Simulation summary

* cubic K2SnCl6 (space group Fm-3m), -1% [111] uniaxial strain: r²SCAN energy difference ΔE with respect to the unstrained lattice 0.322 meV atom⁻¹, uniaxial tensile stress (negative in compression) -0.278 GPa
* monoclinic ordered W0.25Mo0.75Si2 (space group C2/m): SevenNet-l3i5 (machine-learned potential) lowest optical-branch frequency at the BZ center (negative for an imaginary mode) 90.48 cm^-1
* Ti8Si5Ge3 (space group Pm), +1% biaxial strain in the (001) plane: PBEsol DOS near EF (about ±0.4 eV) 0.605 states/eV per atom, energy difference ΔE with respect to the unstrained lattice 1.737 meV atom⁻¹, mean in-plane stress σ∥ (positive = tensile) 1.670 GPa
* monoclinic CoNiSi4 (space group C2/m), -1.5% [001] uniaxial strain: PBEsol DOS near EF (about ±0.4 eV) 0.200 states/eV per atom
* rhombohedral BaTi2HfO6 (space group R32): SevenNet-l3i5 (machine-learned potential) E_form -2.9 eV per atom
* tetragonal EuMnCoAs2 (space group I-4m2), +2.4% strain along the [110] axis, no transverse cell relaxation: PBEsol highest spin moment of any atom 6.680 μ_B, energy difference ΔE with respect to the unstrained lattice 6.387 meV atom⁻¹, uniaxial tensile stress (negative in compression) 5.128 GPa
* orthorhombic ordered Sn0.5Ge0.5O2 (space group Cmmm): PBE0@PBE calculated energy band gap 3.1 eV
* GeS, sheet: MS2 lowest optical-branch frequency at the BZ center (negative for an imaginary mode) 92.04 cm^-1
* triclinic Bi3SbSTe5 (space group P1), +2.25% shear, axes [010] and [100]: r2SCAN+D3(BJ) average nearest-neighbor distance 2.929 Å, min. S–1NN distance 2.543 Å, longest S bond length in the first coordination shell 2.883 Å
* Bi-I, biaxial ε∥ = -0.75%, (0001) plane: PBEsol average volume per atom 34 A^3/atom [lab value: unstrained Bi (R-3m): volume = 35.07 Å³/atom (78 K, diffraction)]
* wurtzite ZnS (space group P6_3mc): PET-OMat-S+D3(BJ) (machine-learned potential) average volume per atom 19 A^3/atom [lab value: volume = 19.81 Å³/atom (diffraction)]
* orthorhombic SnGe2SiO8 (space group Cmmm): LDA electron band mass 0.26 mₑ
* orthorhombic ordered Sr0.5Ca0.5O (space group Pnma): LDA electron band mass 0.83 mₑ
* monoclinic RhSi (space group P2_1/c), -2.4% [001] uniaxial strain: PET-OMAD-S (machine-learned potential) energy difference ΔE with respect to the unstrained lattice 4.726 meV atom⁻¹, uniaxial tensile stress (negative in compression) -4.957 GPa
* triclinic K4SnO4 (space group P-1), biaxial ε∥ = -0.5%, (001) plane: PBEsol longest Sn bond length in the first coordination shell 1.991 Å, strain along the (001) plane normal 0.535 %
* cubic TiV2 (space group Fd-3m): PBEsol (remark: without LO-TO splitting) maximum zone-center phonon frequency (no LO-TO splitting) 346 cm^-1